First-principles data

crystal  space group  system  observed  method  remark  result
ordered In₀.₅Ga₀.₅As₀.₂₅P₀.₇₅  R3m  -  -  vdW-DF-cx  doubtful: the gap is so narrow that the bands may be crossed or inverted  calculated E_g 0.09 eV
half-Heusler TiCoSb  F4̄3m  -  a = 5.882 Å (half-Heusler, MgAgAs type, ceramic, 300 K, X-ray powder diffraction with Ge standard)  r2SCAN meta-GGA  -  cell length a 5.853 Å; density 7.572 g/cc; mean nearest-neighbor separation 2.534 Å; minimum distance from Co to its nearest neighbors 2.534 Å; maximum distance from Co to its first-shell neighbors 2.534 Å
Li₂GeF₆  P3̄1m  -  -  SevenNet-0+D3(BJ) (machine-learned potential)  -  formation enthalpy -2.73 eV atom⁻¹
wurtzite MgSe  P63mc  +1.2% biaxial strain in the (11-20) plane  -  DFT (PBEsol)  without LO-TO splitting  highest Γ-point phonon frequency 287 1/cm
CaMnCoP₂  I4̄m2  -  -  PBEsol+DMFT  -  long-time d-shell moment in the paramagnet (maximum over sites) 0.317 μB; max. d-shell μ_inst 1.900 μB; mass enhancement m*/m 1.306
rocksalt BaO  -  under biaxial strain of -0.5% in the (110) plane  -  DFT (PBEsol)  -  average volume per atom 20.9 A^3/atom
Ti4AuZn  P4/mmm  -  -  LAK  -  average volume per atom 17.2 A^3/atom
CuAlCOCl₄  P1̄  +1% strain along the [100] axis, no transverse cell relaxation  -  r²SCAN+D4  doubtful: the cell may not be fully relaxed  calculated min. direct gap 4.089 eV
SnZnS₂  P6₃mc  -  -  rVV10  without LO-TO splitting  highest Γ-point phonon frequency 325 1/cm
InAl₂As₃  Imm2  -3.6% biaxial strain in (001), no Poisson relaxation  -  DFT (PBEsol)  without LO-TO splitting  highest Γ-point phonon frequency 389 1/cm
ordered PtSn₀.₇₅Si₀.₂₅S  P1  -  -  DFT (PBEsol)  -  bulk elastic modulus 138 GPa
YCu₂Al₃  P6/mmm  -  -  optB86b-vdW+U+SOC  -  DOS near E_F (about ±0.2 eV) 0.262 states/eV per atom
InB3PSb3  Pmm2  -  -  r2SCAN meta-GGA  -  average volume per atom 20.7 A^3/atom
Sc₂CF₂  P3̄m1  -  -  HISS+SOC  doubtful  reciprocal of the direction-averaged inverse hole effective mass 1.025 m_0
BaTiF6  R-3m  +2.4% uniaxial strain along [11-20], other dimensions held  -  GW (G0W0 from r²SCAN)  -  calculated E_g 8.55 eV
Mg₆CuAl  Amm2  -  -  DFT (PBEsol)  -  average volume per atom 19.5 A^3/atom
Ba₂Mg₂O₂SeTe  P3m1  -  -  SOGGA  doubtful: it includes the strain energy of another functional's geometry  formation enthalpy -1.98 eV atom⁻¹
Be2SnGeP4  I-4  -  -  PET-OMAD-S (machine-learned potential)  -  lowest zone-centre optic mode frequency (negative when imaginary) 110.4 1/cm
ordered Cd₀.₈Zn₀.₂S₀.₂Te₀.₈  R3m  under biaxial strain of -1.5% in the (112̄0) plane  -  r2SCAN meta-GGA  -  calculated min. direct gap 0.769 eV
ordered Ba₀.₅Sr₀.₅MoO₄  Pm  -  -  PBE0  -  highest Γ-point phonon frequency of the simulation cell 958.2 1/cm; enthalpy of mixing ΔH_mix from the P21/m end members BaMoO₄ and SrMoO₄ 10.32 meV/atom
LuCoIrGe₂  I4̄m2  under biaxial strain of -0.75% in the (001) plane  -  DFT-LDA  -  DOS near E_F (about ±0.2 eV) 0.439 states/eV per atom
Ta₆AlSn  Pm3̄  -  -  HSE06 hybrid DFT  doubtful: it includes the strain energy of another functional's geometry  formation enthalpy -0.13 eV atom⁻¹
HfTaCoNi  Amm2  -  -  r²SCAN+rVV10  -  formation enthalpy -0.30 eV atom⁻¹
CaHgSe2  R-3m  -  -  DFT (PBEsol)  -  average electron effective mass 0.09 m_0